Calculated properties

We ran GGA-PBEsol on BaSi7P10 (#1) (+1.6% (001) biaxial strain) (remark: doubtful) and found that its electron band mass is 0.34 m₀. When MnGeSe4 (C2/m) (spins alternating (001) planes) is calculated with LDA, the net spin moment is 0.0 μ_B/atom. We ran HSE on intermetallic Ni8Sn3 (#12) and found that its density of states N(E) averaged over approximately E_F ± 0.4 eV is 0.445 states/eV per atom. We ran GGA-PBEsol on Ge7C (#25) (+1% (010) biaxial strain) and found that its density of states N(E) averaged over approximately E_F ± 0.2 eV is 0.076 states/eV per atom, its strain energy is 2.037 meV atom⁻¹ and its average in-plane normal stress (+ tensile, − compressive) is 1.732 GPa. We ran PET-OMAD-S (machine-learned potential) on Sn2Pb3S3Te2 (#160) and found that its heat of formation is -0.4 eV atom⁻¹. We ran r²SCAN on Sc2C (P-3m1) (-0.75% biaxial strain in the (0001) plane) and found that its lattice constant a is 3.298 Å, its lattice constant c is 5.669 Å, its D_calc is 3.170 g/cc, its average distance from each atom to its closest neighbor is 2.270 Å, its minimum first-shell distance around Sc is 2.270 Å and its longest Sc–neighbour distance in the first coordination sphere is 2.270 Å. We ran r²SCAN on gadolinium indium oxide (Gd3In5O12) (#230) and found that its net spin moment is 1.1 μ_B/atom. We ran WC on intermetallic YAg (#63) and found that its atomic volume is 23 Å³ per atom. Experimentally, YAg (Pm-3m) has a volume of 23.52 Å³/atom (diffraction). We ran GGA-PBEsol on MgB2Te4 (#87) and found that its incompressibility is 28 GPa. We ran SCAN on intermetallic TaPd (#221) and found that its density of states N(E) averaged over approximately E_F ± 0.2 eV is 1.206 states/eV per atom, its mean carrier speed at the Fermi energy is 4.154 10⁵ m/s and its total energy with respect to the P4/nmm structure is 404.8 meV atom⁻¹. We ran HSE06+D3 on Kr (krypton) (#225) and found that its D_calc is 2.489 g/cc, its average distance from each atom to its closest neighbor is 4.292 Å, its lattice constant a is 6.070 Å and its mean distance d_avg of the 12 nearest atoms from the Kr site is 4.292 Å. In experiments on Kr (Fm-3m), a = 5.72 Å (fcc). In experiments on Kr (solid, Fm-3m), the density is 2.801 g/cm³ (115.76 K, solid at melting point). When Rh2CuAl (P2/m) is calculated with r²SCAN, the mean distance d_avg of the 12 nearest atoms from the Rh site is 2.660 Å. We ran r²SCAN on Mn2SiGe (#4) (+0.8% (001) biaxial strain) and found that its density of states N(E) averaged over approximately E_F ± 0.2 eV is 0.384 states/eV per atom, its spin polarization near the Fermi level is -22.79 % and its largest local magnetic moment (spin contribution) is 2.487 Bohr magnetons. When 2H-cuprous aluminate (#194) (+1.5% (10-10) biaxial strain) is calculated with r²SCAN, the atomic volume is 10 Å³ per atom. In experiments on unstrained CuAlO2 (P63/mmc), the volume is 9.99 Å³/atom (diffraction). We ran revTPSS on In3Al3Ga4P4Sb6 (#8) (remark: doubtful: the gap is so narrow that the bands may be crossed or inverted) and found that its calculated lowest direct band-gap energy E_dir is 0.106 eV. When AgKC2N2 (#166) (uniaxial strain ∥ [1-100]: -3%) is calculated with AM05 (remark: doubtful), the hole conductivity effective mass (directional harmonic mean) is 2.683 m₀.